When rhombohedral AgSbS2 (R-3) is calculated with mBJ, the calculated smallest direct gap is 1.062 eV. Measurements on AgSbS2 (miargyrite, monoclinic, Cc) find a band gap of 1.72 eV (powder, diffuse reflectance spectroscopy).

When Ce2YScO6 (P3m1) is calculated with DFT (PBEsol), the lattice constant a is 3.679 Å, the lattice constant c is 11.52 Å, the density is 6.271 g/cm³, the mean distance to the nearest neighbour is 2.230 Å, the shortest distance from O to its first shell of neighbours is 2.021 Å and the longest distance from O to its first shell of neighbours is 3.029 Å.

When hexagonal GaS (P63/mmc) is calculated with r2SCAN+D3(BJ)-ATM, the energy of formation is -0.5 eV/atom. As measured, GaS (hexagonal, P63/mmc) has a formation enthalpy of -209.2 kJ/mol (298 K).

When orthorhombic Ag2TeO3 (Pma2) is calculated with MACE-MPA-0+D3(BJ) (machine-learned potential), the volume is 15 Å³/atom. Experimentally, Ag2TeO3 (P21/c) has a volume of 15.13 Å³/atom (diffraction).

When L10 PdFe is calculated with CHGNet 0.3.0 (machine-learned potential) (remark: doubtful: it relaxed to a cell whose proportions differ from the given one's by over 8%), the shear modulus (Hill average) is 18.89 GPa, the Young's modulus (Hill average) is 53.87 GPa, the elastic constant C11 is 139.3 GPa, the elastic constant C12 is 107.7 GPa, the elastic constant C13 is 113.8 GPa and the elastic constant C33 is 136.8 GPa.

We ran DFT (PBE) on orthorhombic ordered WGe0.2Si1.8 (Fmm2) ((001) biaxial strain, ε = -3%) and found that its longest distance from Si to its first shell of neighbours is 2.703 Å and its strain normal to the (001) plane is 1.319 %.

We ran SCAN on tetragonal PbAl2ZrO6 (P4/mmm) and found that its volume is 10 Å³/atom.

When tetragonal WSiGe2 (P-4m2) is calculated with DFT (PBEsol), the resistivity times mean free path, ρλ (in the basal plane) is 11.60 10⁻¹⁶ Ω m² and the resistivity times mean free path, ρλ (along c) is 13.41 10⁻¹⁶ Ω m².